Simulation summary

| formula | symmetry | system | lab value | functional | remark | result |
|---|---|---|---|---|---|---|
| Sr4HgPb2 | R-3m | Sc substituting for Sr (7-fold site), 1 in 16 | - | MS-B86bl | doubtful: it includes the strain energy of another functional's geometry | ΔE_sub 1.12 eV |
| tetragonal Co1 Ga1 Mn1 | No. 107 | (110) face, t_film = 8.3 Å | - | DFT-PBEsol | - | surface energy σ 1.50 J/m2 |
| orthorhombic C1 N1 Ta2 | No. 36 | (110) face, t_film = 12.4 Å | - | DFT-PBEsol | - | surface energy σ 3.08 J/m2 |
| monoclinic Hf1 Pt3 S2 Se6 | No. 8 | neutral v_Se (site 4 of 6), 24-atom host supercell, chemical potentials taken from the elemental phases | - | r2SCAN+D3(BJ)-ATM | doubtful: it includes the strain energy of another functional's geometry | ΔE_f 2.16 eV |
| monoclinic Co1 Fe1 Sb4 | No. 10 | (110) face, t_film = 11.2 Å | - | DFT (LDA) | doubtful: it includes the strain energy of another functional's geometry | surface energy σ 1.14 J/m2 |
| Ti2FePd9 | P4/mmm | Hf substituting for Ti, 1 in 8 | - | DFT-PBEsol | - | N(E) within ~0.4 eV of E_F 0.611 states/eV per atom; spin polarization around the Fermi energy -26.03 %; total spin magnetic moment of the cell 17.85 Bohr magnetons; maximum spin magnetic moment on a single atom 3.432 Bohr magnetons |
| tetragonal Ga1 Hg1 Na1 O4 Zn1 | No. 82 | - | - | DFT-HSE06 | - | volume per atom 13.8 Å3/atom |
| NbV2Ga2 | C2/m | neutral Nb vacancy, 30-atom cell | - | HISS | - | N(E) within ~0.4 eV of E_F 0.389 states/eV per atom |
| orthorhombic Mo1 Se8 W2 Zr1 | No. 25 | - | - | HSE06+D3(BJ) | doubtful: it includes the strain energy of another functional's geometry | formation energy per atom -0.75 eV atom⁻¹ |
| tetragonal Fe1 Ga5 | No. 140 | Mn_Fe, 1 of 8 replaced | - | DFT-r2SCAN | - | unit cell dimension a 6.348 Å; c 9.542 Å; mean dopant-site bond length (CN = 10) 2.580 Å; ΔV/V (per-atom volumes) 0.387 % |
| Ruddlesden–Popper Sr3Ti2O7 | - | In_Ti, 1 of 8 replaced | - | WC | doubtful: the moment doesn't fit the electron count, so bands are partly filled on this k-mesh | total spin magnetic moment of the cell 0.779 Bohr magnetons; maximum spin magnetic moment on a single atom 0.084 Bohr magnetons |
| monoclinic Bi1 K1 P2 S6 | No. 4 | - | optical gap 2.3 eV (give or take 0.1, at room temperature, by diffuse reflectance, on a powder) | DFT-PBEsol | - | computed largest gap near E_F 2.223 eV; computed occupied-unoccupied gap 2.223 eV |
| rhombohedral Cd2 Pb2 Se5 Sn1 | No. 166 | (11-20) face, t_film = 6.3 Å | - | DFT-r2SCAN | - | electron affinity 4.41 eV |
| monoclinic ordered Mg0.6Cd0.2Hg0.2Se0.2Te0.8 | No. 8 | - | - | DFT-r2SCAN | - | polycrystalline transverse sound velocity 1.686 km/s; θ_D^el 175.8 K |
| RhPtCuAl | F-43m | Ag substituting for Cu, 1 in 8 | - | PBEsol+DMFT | - | max. long-lived d moment (PM state) 0.058 Bohr magnetons; largest instantaneous d-shell magnetic moment 1.124 Bohr magnetons |
| coesite (SiO2) | - | - | formation enthalpy -905 kJ/mol (coesite, 298 K) | DFT-PBEsol | - | formation energy per atom -2.86 eV atom⁻¹ |